DFT results

Within PBE, SnGe2SiO8 [Pm] is found to have an average distance from Ge to its 6 nearest neighbors of 1.923 Å and an average distance from Sn to its 6 nearest neighbors of 2.050 Å.
Within optB86b-vdW, a Si2CGe(11-20) slab [P3m1] (t_film = 3.5 Å) is found to have an ionisation energy of 4.65 eV.
Within HSE06@PBE, ZnSiN2 [R3m] is found to have a theoretical electronic band gap of 2.20 eV.
A V_Te (q = 0) center (site 4 of 4) in Bi3Te2Se [P3m1] (cell size N_atoms = 36) was studied in HSE06@PBE (remark: doubtful: the step to a band edge, which was taken from another method's bands, may not hold here), where its theoretical max. energy gap near E_F equals 0.355 eV and its theoretical ε(lowest unoccupied) − ε(highest occupied) equals 0.355 eV.
Within LDA (VWN), ε-HfH2 (remark: doubtful) is found to have a mean Fermi speed of 4.992 10⁵ m/s.
Within SevenNet-0 (machine-learned potential), a hexagonal La2O3(0001) slab (t_film = 18.5 Å) is found to have a surface energy γ of 0.67 J m⁻².
A H_i (q = 0) center in cubic SrF2 (cell size N_atoms = 24) was studied in mBJ, where its cell spin magnetic moment equals 1 Bohr magnetons and its largest local spin magnetic moment μ_spin equals 0.505 Bohr magnetons.
Within PBEsol, FeB-type YNi is found to have a lattice parameter a of 7.044 Å, a unit cell dimension b of 4.068 Å, a cell parameter along the c axis of 5.393 Å, a crystal density of 6.343 g/cm3, a mean nearest-neighbour distance of 2.655 Å and a min. internuclear distance of 2.478 Å. Experiment gives it a = 7.12 Å (single crystal, single-crystal rotation and Weissenberg X-ray photographs, on the paper's own axes).
Within HSE06, a sheet of AlBN2 is found to have an electron affinity of 1.61 eV.
3R-AgAlO2 was studied in PBEsol, where its theoretical electronic band gap equals 1.52 eV. In experiments on it, the optical gap is 3.6 eV (powder, diffuse reflectance).
Fe4TeSeO12 [Cmmm] was studied in HSEsol, where its magnetization M equals 0.22 μB/atom.
corundum-type In2S3 was studied in HSE06+D3(BJ), where its theoretical electronic band gap equals 1.58 eV. When In2S3 (I41/amd) is measured, the band gap is 2.1 eV.